First-principles data

| formula | symmetry | system | functional | remark | result | measured |
|---|---|---|---|---|---|---|
| HfTaN₂ | P6̄m2, hexagonal | - | r2SCAN | - | electronic DOS in a window of about ±0.2 eV centered on the Fermi energy 0.316 states/eV per atom | - |
| ferroelectric LiTaO3 | R3c | - | PBE | - | theoretical band gap 3.66 eV | band gap 4.7 eV |
| B2 CoGa | - | - | r2SCAN | - | mean atomic volume 11.5 Å³/atom | volume 11.92 Å³/atom (diffraction) |
| antifluorite Na₂Se | - | (111) plane strained biaxially by +1%, remaining dimensions unchanged | PBEsol | - | mean NN distance 2.938 Å; minimum first-shell coordination distance d_min of Na 2.938 Å; longest Na bond length in the first coordination shell 2.956 Å | - |
| 2H-SnS2 | P-3m1 | at 4.5 GPa | PBE+D3(BJ) | - | relative volume variation -9.425 % | - |
| InGa₂AlP₄ | P4̄2m, tetragonal | - | PBEsol | - | Θ_D (elastic) 400.2 K | - |
| B4 ZnO | - | - | PBEsol | without LO-TO splitting | maximum zone-center phonon frequency (no LO-TO splitting) 535 1/cm | highest zone-centre phonon 552 cm⁻¹ (the silent B1 mode, at 10 K, by inelastic neutron scattering, on a single crystal) |
| L12 ScGa₃ | - | (111)-plane biaxial strain: -0.75% | r2SCAN | - | lowest zone-centre optic mode frequency (negative when imaginary) 126.8 1/cm | - |
| InSe | Fm3̄m, cubic | lattice parameters set to InTe values | PBEsol | - | electronic DOS in a window of about ±0.2 eV centered on the Fermi energy 0.600 states/eV per atom; average band velocity magnitude at E_F 7.105 10⁵ m/s; directionally averaged bare plasma frequency 5.676 eV; directionally averaged resistivity–mean free path product 12.07 10⁻¹⁶ Ω m² | - |
| SrIn₂ | P6₃/mmc, hexagonal | - | PBEsol | - | ρ_0λ along c 129.8 10⁻¹⁶ Ω m² | - |
| Pt | Fm3̄m, cubic | (001)-plane biaxial strain: -3% | PBEsol | - | electronic DOS in a window of about ±0.2 eV centered on the Fermi energy 1.712 states/eV per atom; average band velocity magnitude at E_F 4.347 10⁵ m/s; directionally averaged bare plasma frequency 9.092 eV; bare in-plane plasma frequency ω_p,ab 9.189 eV; intraband plasma energy for polarisation parallel to the c axis 8.895 eV; directionally averaged resistivity–mean free path product 3.507 10⁻¹⁶ Ω m² | unstrained Pt (Fm-3m): plasma energy 5.15 eV (Drude fit by eye to infrared optical constants), plasma energy 6.6 eV (300 K, infrared Drude fit) |
| CsHgF₃ | Pm3̄m, cubic | lattice parameters set to CsCdF₃ values | LDA+SOC | doubtful | harmonic mean of the directional hole effective masses 0.687 m_e | - |
| ZrSiC₂ | P3m1, trigonal | - | PW91 | doubtful: it includes the strain energy of another functional's geometry | ΔE_f -0.06 eV/atom | - |
| InGaN2 | R3m | on the lattice of InAlN2 | PBEsol | - | theoretical smallest valence-to-conduction band gap at the same k-point 0.299 eV | In0.5Ga0.5N (alloy, wurtzite, P63mc): band gap 1.75 eV (film, 295 K, optical absorption) |
| α-Ta₂C | - | - | PBE | - | lowest zone-centre optic mode frequency (negative when imaginary) 124.2 1/cm | - |
| Ga₃BP₄ | P4̄3m, cubic | - | r2SCAN+D3(BJ) | - | CBM effective mass 0.27 m_e | - |
| diamond cubic Si | Fd-3m | at 6 GPa | PET-OMAD-S (machine-learned potential) | - | compression modulus 113 GPa | Si (cubic diamond, Fd-3m) at ambient pressure: bulk modulus 98 GPa (298 K) |
| WVC₂ | P6̄m2, hexagonal | - | r2SCAN | - | mean atomic volume 11.3 Å³/atom | - |
| AlB₂N₃ | I4̄m2, tetragonal | - | HSE06@PBE | - | theoretical band gap 4.58 eV | - |
| KO3Br | R3m | - | SevenNet-0 (machine-learned potential) | - | ΔE_f -0.71 eV/atom | formation enthalpy -360.2 kJ/mol (298 K) |
| ZnSiN2 | P3m1 | +2% biaxial strain in the (10-10) plane | HSE06 | - | theoretical band gap 1.81 eV | - |
| rock-salt ZrN | Fm3̄m, cubic | [110] axis strained uniaxially by +0.5% | vdW-DF2 | - | electronic DOS in a window of about ±0.2 eV centered on the Fermi energy 0.374 states/eV per atom; average band velocity magnitude at E_F 9.304 10⁵ m/s; energy relative to the unstrained structure 0.272 meV/atom; stress along the uniaxial loading direction (positive for tension) 1.317 GPa | - |
| Ge₃C | P4̄m2, tetragonal | - | r2SCAN | - | electronic DOS in a window of about ±0.2 eV centered on the Fermi energy 0.058 states/eV per atom | - |
| TaW₂N₃ | P6̄m2, hexagonal | - | r2SCAN | - | electronic DOS in a window of about ±0.2 eV centered on the Fermi energy 0.402 states/eV per atom | - |
| zinc-blende CdTe | F-43m | +3% uniaxial strain along [001], other dimensions held | PBEsol | - | mean NN distance 2.844 Å; minimum first-shell coordination distance d_min of Cd 2.844 Å; longest Cd bond length in the first coordination shell 2.844 Å | - |
| B2AsBi | P-4m2 | - | PBEsol | - | C33 201.4 GPa; C44 100.4 GPa; Voigt-Reuss-Hill Poisson ratio ν_VRH 0.179; longitudinal wave velocity of the polycrystalline aggregate 5.403 km/s; v_t (polycrystal) 3.378 km/s; Θ_D (elastic) 433.6 K | - |
| Al2AsP | P-4m2 | - | SCAN | - | mean atomic volume 21.6 Å³/atom | - |
| zinc-blende ZnSe | - | external pressure of 2 GPa | PBEsol | - | G_VRH 28.61 GPa; Hill Young's modulus E_H 76.13 GPa; C11 97.87 GPa; C12 63.25 GPa; C44 40.06 GPa | ZnSe (F-43m) at ambient pressure: shear modulus 28.5 GPa (polycrystal), Young's modulus 70.97 GPa, C12 48.8 GPa (298 K); ZnSe (cubic ZnS structure, F-43m) at ambient pressure: C11 81 GPa; ZnSe (cubic, F-43m) at ambient pressure: C44 40.7 GPa (single crystal, 298 K) |
| rock-salt TiC | Fm3̄m, cubic | (110)-plane biaxial strain: -0.8% | r2SCAN | without LO-TO splitting | maximum zone-center phonon frequency (no LO-TO splitting) 531 1/cm | - |
| GaAlN₂ | P3m1, trigonal | (0001)-plane biaxial strain: -2.4% | r2SCAN+D3(BJ) | - | CBM effective mass 0.26 m_e | - |
| LaB6 | Pm-3m | +2% uniaxial strain along [001] | PBEsol | - | ρ(300 K) 7.8 μΩ·cm | unstrained LaB6 (CaB6 type, Pm-3m): resistivity 15 μΩ cm |
| anti-NiAs-type NbN | - | (0001)-plane biaxial strain: -1% | PBEsol | without LO-TO splitting | maximum zone-center phonon frequency (no LO-TO splitting) 670 1/cm | - |